DFT results

Task: estimate the DD-r2SCANH result for wurtzite AlN (biaxially strained by -0.8% in the (11-20) plane).
Answer: calculated electronic band gap 6.6 eV
Experimentally, unstrained AlN (2H, P63mc) has a band gap of 6.2 eV (300 K).

Q: What does PBEsol give for Na7LiS4 (space group Pm)?
A: The calculated electronic band gap is 2.3 eV.

Q: What does GAM give for B2 YAl?
A: The calculated electronic band gap is 0.0 eV.

Task: estimate the WC result for ZrCu2Cd (space group Fm-3m) (on the lattice of ZrCu2Ga).
Answer: calculated electronic band gap 0.0 eV

Q: What does rev-vdW-DF2+U give for Cs2Na2MgZnO4 (space group C2)?
A: The calculated electronic band gap is 2.9 eV.

Task: estimate the HSE06 result for Co2AlSi2 (space group P-3m1) (biaxially strained by -0.75% in the (10-10) plane).
Answer: calculated electronic band gap 0.0 eV

Q: What does HSE06 give for Na2Rh (space group Fm-3m) (at 3 GPa)?
A: The calculated electronic band gap is 0.0 eV.

Q: What does HSE06 give for MoWFe6Si4 (space group I4/mmm)?
A: The calculated electronic band gap is 0.0 eV.

Q: What does HSE06 give for W2TiMoSe8 (space group Pmm2) (applied [010]–[100] shear of +0.75%)?
A: The calculated electronic band gap is 0.0 eV.

Task: estimate the WC result for scheelite-type ScVO4 (space group I41/a) (biaxially strained by +0.75% in the (001) plane).
Answer: calculated electronic band gap 2.3 eV
Experiment gives unstrained ScVO4 (I41/amd) an optical gap of 3.49 eV (77 K, lowest band of the luminescence excitation spectrum).

Task: estimate the TM result for Pt4Sn (space group I4/m).
Answer: calculated electronic band gap 0.0 eV

Task: estimate the vdW-DF-C09 result for HfZrS3Te (space group Cm) (+1.5% biaxial strain in the (100) plane, other dimensions held) (remark: doubtful: the gap is so narrow that the bands may be crossed or inverted).
Answer: calculated electronic band gap 0.1 eV

Q: What does HSE06 give for Cs2PdTe2 (space group Immm)?
A: The calculated electronic band gap is 1.3 eV.

Task: estimate the HSE06 result for Ga4P3As (space group P-43m) (cell parameters taken from Ga4P3Sb).
Answer: calculated electronic band gap 1.8 eV
Experimentally, GaP0.75As0.25 (alloy, F-43m) has a band gap of 2.12 eV (300 K, indirect, single-crystal epitaxial film, optical measurement).

Q: What does r2SCAN+D3(BJ)-ATM give for CaMg2ZnBi2N6 (space group P1)?
A: The calculated electronic band gap is 0.6 eV.

Task: estimate the PBEsol result for Pt2Ge (space group I4/mmm) (cell parameters taken from Pt2Si).
Answer: calculated electronic band gap 0.0 eV

Task: estimate the HSEsol result for CaCdGe (space group P4/nmm).
Answer: calculated electronic band gap 0.0 eV

Task: estimate the r2SCAN+SOC result for InGa2NAs2 (space group Imm2) (applied [100]–[001] shear of +1.12%).
Answer: calculated electronic band gap 0.0 eV

Task: estimate the B3PW91 result for As2SnSe5 (space group P1) (on the lattice of Sb2SnSe5).
Answer: calculated electronic band gap 2.1 eV

Q: What does HSE06+D3(BJ) give for V2MoTe6 (space group C2/m) ([010] axis strained by -2.25%, remaining dimensions unchanged)?
A: The calculated electronic band gap is 0.0 eV.

Q: What does HSE06+D3(BJ) give for AlTe (space group R-3m)?
A: The calculated electronic band gap is 1.6 eV.

Task: estimate the r2SCAN result for MgYGaGe2 (space group P3m1).
Answer: calculated electronic band gap 0.0 eV

Q: What does HISS give for SnC2N2Te2 (space group P-1)?
A: The calculated electronic band gap is 2.5 eV.

Q: What does HSE06 give for AgMnSe2 (space group I-42d) (remark: not the ground state)?
A: The calculated electronic band gap is 0.0 eV.

Q: What does LDA give for geikielite (MgTiO3) (biaxially strained by +3% in the (11-20) plane)?
A: The calculated electronic band gap is 3.4 eV.
Measurements on unstrained MgTiO3 (R-3) find a band gap of 3.7 eV (298 K).

Q: What does HSE06+D3(BJ) give for Y2H2SeS3 (space group Pm) ([010] axis strained by +1.5%, remaining dimensions unchanged)?
A: The calculated electronic band gap is 2.8 eV.

Q: What does PBEsol+DMFT give for MoPtGe (space group P21/m)?
A: The calculated electronic band gap is 0.0 eV.

Task: estimate the HSEsol result for RaSnCl6 (space group R-3).
Answer: calculated electronic band gap 3.9 eV

Q: What does HSE06 give for Sn2Si3Ge3 (space group Cm)?
A: The calculated electronic band gap is 0.4 eV.

Task: estimate the r2SCAN result for Li2LaYSe4 (space group P2/m).
Answer: calculated electronic band gap 2.0 eV

Task: estimate the HSE06 result for KLiBe2Sb2 (space group P-3m1).
Answer: calculated electronic band gap 1.6 eV

Task: estimate the HSE06 result for CdZrSeO6 (space group P312) (cell parameters taken from CdTiSeO6).
Answer: calculated electronic band gap 3.6 eV